Simulation summary

- InLuN2 in R-3m: HSE06 computed energy band gap 2.58 eV
- CaCo4P4Pr in P4/mmm: r2SCAN (remark: 4f levels left out) computed energy band gap 0.00 eV
- AlCuP4Si2 in I-4: HSE06 computed energy band gap 1.66 eV
- Br6Cs2HgMg in Fm-3m: HSE06 computed energy band gap 1.79 eV
- Tl4MgNb2O8 in P-31m: HSE06 computed energy band gap 3.20 eV
- β-plumbous fluoride: G0W0 with spin-orbit coupling computed energy band gap 6.73 eV; vs experiment: band gap 5.84 eV (298 K, reflectance)
- O4SbSc in P2/c: DD-r2SCANH with spin-orbit coupling computed energy band gap 5.81 eV
- Al2GeN4Zn in I-42m: DD-r2SCANH with spin-orbit coupling computed energy band gap 4.93 eV
- chalcopyrite zinc germanium diarsenide: r2SCANh computed energy band gap 1.13 eV; vs experiment: band gap 1.15 eV
- ordered CdAs0.5P0.5 in Pca21: HSE06 computed energy band gap 0.84 eV
- F5PbTb in P3m1: DD-r2SCANH (remark: 4f levels left out) computed energy band gap 6.95 eV
- MoSeTe in P-3m1: HSE06 computed energy band gap 0.93 eV
- Y2WO6 in P2/c: r2SCAN computed energy band gap 3.76 eV
- As3Mn9Te4 in I-4m2: r2SCAN computed energy band gap 0.00 eV
- Y4Si3H4Br4F10 in P-1: HSE06 computed energy band gap 4.57 eV
- BaAg2SnSe4 in I222: r2SCAN computed energy band gap 0.50 eV; vs experiment: band gap 1.42 eV (orthorhombic)